Simulation summary

gallium(II) sulfide (GaS) (space group R3̄m, No. 166) by GW (G0W0@PBE) → calculated minimum direct energy gap 2.503 eV [measured: GaS (3-layer polytype, R-3m): band gap = 2.55 eV (film, room-temperature photoluminescence)]
Y4GaSb (space group R-3m) by PET-MAD-S 1.6 (machine-learned potential) → formation energy -0.60 eV/atom